Simulation summary

[DFT-r2SCAN] BeAu2O4 [P4/nmm]: ε_elec from r2SCAN = 6.09
[DFT-r2SCAN] LiB6N4 [P-3m1] (remark: the magnetic order is undecided): net magnetization = 0.0 μ_B/atom
[DFT-PBEsol] Sr2Th3Hf5N10 [C2/m]: bulk modulus B_0 = 203 GPa
[rev-vdW-DF2] Nb7PdSe [P4/nmm]: enthalpy of formation = -0.3 eV atom⁻¹
[DD-r2SCANH with spin-orbit coupling] Cd2SF2 [P4_2/nmc]: energy by which the lowest direct gap exceeds the band gap with the DD-r2SCANH functional = 0.15 eV
[DFT-r2SCAN] Hf4MoGe3 (411) surface [I4/mcm]: surface energy γ = 2.0 J m⁻²
[DFT-HSE06] Mn3Al2Si3O12 [Ia-3d]: enthalpy of formation = -2.7 eV atom⁻¹ [experimental value: formation enthalpy = -5693.6 kJ/mol (spessartine, 298 K)]
[DFT-r2SCAN] ScZr2N4 [I-42d]: net magnetization = 0.0 μ_B/atom
[DFT-r2SCAN] L12 ScIr3: volume = 15 Å^3/atom
[r2SCAN+rVV10] Cs2C12Te3 [P2/m]: enthalpy of formation = -0.2 eV atom⁻¹
[DFT-r2SCAN] BaCu5Si3 (041) surface [Cmcm]: surface energy γ = 1.1 J m⁻²
[r2SCAN+U+rVV10] CuTaO3 [P2_1/c], NM calculation: D_calc = 8.11 g/cc
[DFT-r2SCAN] Ca5Mg4N6 [C2/m]: ε_elec from r2SCAN = 5.41
[DFT-r2SCAN] BaSiN2 [R3]: volume = 16 Å^3/atom [experimental value: BaSiN2 (Cmce): volume = 15.09 Å³/atom (150 K, diffraction)]
[DFT-r2SCAN] ThZrO4 [Fd-3m]: D_calc = 8.36 g/cc, formation energy ΔE_cp relative to the most competing phases = 120 meV/atom, cohesive energy per atom = 7.66 eV atom⁻¹
[DFT-r2SCAN] TmHfN2 [Fd-3m], neutral N vacancy (V(N)) (remark: 4f moments left out): change in net spin moment caused by a single vacancy = 0.00 μ_B